Calculations on perovskite BaSnO3 with G0W0@r2SCAN (with r2SCAN's spin-orbit coupling added) yield a calculated G0W0+SOC direct–fundamental gap difference of 0.41 eV. Calculations on the (1-20) surface of BiTaO4 (P-1) with r2SCAN+rVV10 yield a surface energy γ of 1.02 J m⁻². With r2SCAN, we obtain for intermetallic Nb2Sn (I4/mmm) a total magnetic moment per atom of 0.00 μB/atom. Calculations on C49-TiSi2 with r2SCAN+rVV10 yield an elongation ratio of the Wulff shape of 1.04, a flatness of the Wulff construction of 1.05, an area fraction of the dominant facet family in the Wulff shape of 24 %, a weighted surface energy of the Wulff shape of 1.921 J m⁻², a ΔEf (5 nm particle) of -0.364 eV per atom and a degree of sphericity of the equilibrium crystal habit of 0.96. Calculations on BaIn2O4 (barium indium oxide) (P2_1/c) with r2SCAN yield a volume per atom of 14.8 Å^3/atom. When it is measured, the volume is 14.68 Å³/atom (diffraction). With r2SCAN, we obtain for intermetallic VAl8 (I4/mmm) a G of 32 GPa and an elastic modulus (E) of 87 GPa. With LDA, we obtain for Hf2C (hafnium carbide) (P-3m1) a formation energy from the elements of -0.67 eV per atom. Calculations on MgFeGaO4 (Imma) with HSE06 yield a volume per atom of 10.6 Å^3/atom. With HSE06, we obtain for LiMoS2 (lithium molybdenum sulfide) (P-1) a calculated smallest direct gap of 1.63 eV and a calculated electronic band gap Eg with SOC included of 1.59 eV. With r2SCANh, we obtain for hexagonal antiperovskite Ba3SbN a formation energy from the elements of -1.10 eV per atom. Calculations on Mn2Al (I4/mmm) with r2SCAN yield a volume per atom of 13.5 Å^3/atom. With RPBE, we obtain for the (100) surface plane of intermetallic TaPt3 (Pmmn) a RPBE adsorption energy of CO of -1.13 eV. With r2SCAN, we obtain for He in an interstitial position in Fe6GaB2 (iron gallium boride) (Immm) a binding energy of a single interstitial He atom of -4.04 eV, a V(host + one He atom) − V(host) of 8.1 Å3 and a M_tot(host cell + one He atom) − M_tot(host cell) of 0.15 μB. With r2SCAN, harmonic, we obtain for intermetallic Sm2Pd5Cu5 (Cmmm) a lowest optical phonon frequency ω_opt(Γ) in r2SCAN (< 0 if imaginary) of -47 1/cm, an ω_max(Γ) (r2SCAN, no LO-TO splitting) of 308 1/cm, a lowest phonon frequency at cell-doubling wave vectors from r2SCAN (negative values denote imaginary modes) of -46 1/cm, a frequency of the most unstable phonon mode from r2SCAN (negative, or 0 if all modes are stable) of -47 1/cm and a phonon cutoff frequency from r2SCAN of 308 1/cm. Calculations on La2TaN3 (lanthanum tantalum nitride) (C2/c) with r2SCAN yield a crystal density of 8.35 g/cm³, a ΔE vs. competing phases of 9 meV per atom, a cohesive energy (E_coh) of 6.54 eV per atom and a density of states at the Fermi level of 0.15 per eV per atom. Calculations on the (10-10) surface of RaTaS3 (P63/mmc) with r2SCAN+rVV10 yield a work function Φ of 2.72 eV. With HSE06, we obtain for Tl3AsO4 (P63) a calculated smallest direct gap of 3.58 eV. Calculations on Ca3GeN3 (R-3) with HSE06 yield a calculated bandgap of 1.26 eV. With r2SCAN+rVV10, we obtain for NiAs-type NiTe (P63/mmc) a G of 36 GPa and an elastic modulus (E) of 98 GPa. Calculations on the (31-40) surface of RbMo3Te3 (P63/m) with RPBE (remark: perhaps lowered by a distortion) yield a surface energy γ of 0.11 J m⁻². Calculations on Mg3TiO2(BO3)2 (Pmc2_1) with HSE06 yield a calculated smallest direct gap of 4.15 eV. With r2SCAN, we obtain for Y4MgCdGe4 (yttrium magnesium cadmium germanide) (P4/mbm) an average energy of a set of vacancies of 1.64 eV. Calculations on the (0001) surface plane of YIn3Se6 (yttrium indium selenide) (R3) with r2SCAN yield a surface energy γ of 0.14 J m⁻². Calculations on TaW3BeB3 (tantalum tungsten beryllium boride) (Pmm2) with r2SCAN yield an elongation ratio of the Wulff shape of 1.02, a flatness of the Wulff construction of 1.001, an area fraction of the dominant facet family in the Wulff shape of 51 %, a weighted surface energy of the Wulff shape of 3.15 J m⁻², a ΔEf (5 nm particle) of -0.226 eV per atom and a degree of sphericity of the equilibrium crystal habit of 0.93.